{"formula": "Pt8Sn", "sg": "I4/mmm", "xc": "DFT-PBEsol", "volume [Å³ per atom]": 15.4}
{"formula": "WPdSi", "sg": "Pnma", "xc": "SCAN+rVV10", "remark": "doubtful: it relaxed to a cell whose proportions differ from the given one's by over 8%", "volume [Å³ per atom]": 14.2}
{"formula": "BaCa5As6", "sg": "Amm2", "xc": "PET-OMat-S (machine-learned potential)", "volume [Å³ per atom]": 28.6}
{"formula": "Ca3Hf2TaN6", "sg": "C2/m", "xc": "PET-OMat-S (machine-learned potential)", "volume [Å³ per atom]": 12.8}
{"formula": "Pb8Se3S5", "sg": "P2/m", "xc": "LAK", "volume [Å³ per atom]": 29.3}
{"formula": "Mg5BeNiO8", "sg": "Immm", "xc": "MACE-MPA-0+D3(BJ) (machine-learned potential)", "volume [Å³ per atom]": 9.4}
{"formula": "SnSi3CGe3", "sg": "Amm2", "xc": "DFT-PBEsol", "volume [Å³ per atom]": 18.4}
{"formula": "Ca4Pt2Pd", "sg": "R-3m", "xc": "SevenNet-0 (machine-learned potential)", "volume [Å³ per atom]": 24.7}
{"formula": "YAu2", "sg": "I4/mmm", "xc": "vdW-DF3-opt2", "volume [Å³ per atom]": 20.6}
{"formula": "Ir2ZnGa", "sg": "Cmmm", "xc": "hybrid DFT (HSE06)", "volume [Å³ per atom]": 13.6}
{"formula": "Cu2In2TeSeS2", "sg": "P1", "xc": "vdW-DF2", "volume [Å³ per atom]": 27.4}
{"formula": "Ba4La4SbAs3", "sg": "Amm2", "xc": "DFT (r2SCAN)", "volume [Å³ per atom]": 34.9}
{"formula": "Nb3B2", "sg": "P4/mbm", "xc": "DFT (r2SCAN)", "volume [Å³ per atom]": 12.7}
{"formula": "CaAuP", "sg": "P6_3/mmc", "xc": "PET-MAD-S 1.6 (machine-learned potential)", "volume [Å³ per atom]": 20.9, "experiment": "volume = 20.47 Å³/atom (diffraction)"}
{"formula": "NaCl-type SnSe", "xc": "DFT-PBEsol", "volume [Å³ per atom]": 26.3, "experiment": "volume = 27.27 Å³/atom (diffraction)"}
{"formula": "TaCoGe", "sg": "Pnma", "xc": "PET-OMat-S (machine-learned potential)", "volume [Å³ per atom]": 14.1}